Crystal & Symmetry & System & Method & Result & experimental value \\
\hline
BaV$_{2}$Ta$_{2}$O$_{9}$ & Cmc2$_{1}$ & - & r²SCAN & magnetic moment per atom 0.3 μB/atom & - \\
tungsten mononitride (WN) & P6$_{3}$/mmc & - & r²SCAN & volume per atom 10 Å³/atom & WN (P-6m2): volume = 10.23 Å³/atom (diffraction) \\
ordered AlP$_{0.25}$As$_{0.75}$ & R3m & +3% equibiaxial strain in (0001) & r²SCAN & theoretical E$_{gap}$ 1.6 eV & - \\
manganese gallium nitride (Mn$_{3}$GaN) & Pm$\bar{3}$m & - & PW91 & density of electronic states g(E) within roughly 0.2 eV on either side of the Fermi level 0.655 states/eV per atom; spin polarisation of the electronic states near the Fermi level -28.70 %; maximum local spin moment 0.923 Bohr magnetons & ordered moment = 2.34 μB (cubic, for Mn, 4.2 K) \\
ordered Sc$_{0.6}$Al$_{0.4}$N & R$\bar{3}$m & -1.5% equibiaxial strain in (0001) & r²SCAN & theoretical E$_{gap}$ 0.7 eV & - \\
MnV & Pm$\bar{3}$m & - & LDA & volume per atom 11 Å³/atom & volume = 12.19 Å³/atom (diffraction) \\
CsCl-type PdMn & - & +3% equibiaxial strain in (110) & SevenNet-0 (machine-learned potential) & strain energy 16.57 meV atom⁻¹; mean in-plane normal stress in the tension-positive convention 5.467 GPa & - \\
ordered SnS$_{1.25}$Se$_{0.75}$ & - & freestanding sheet, uniaxial strain ε$_{yy}$ = +0.5%, y in-plane and ⊥ shortest lattice vector & PW91 & theoretical smallest direct gap 1.059 eV & - \\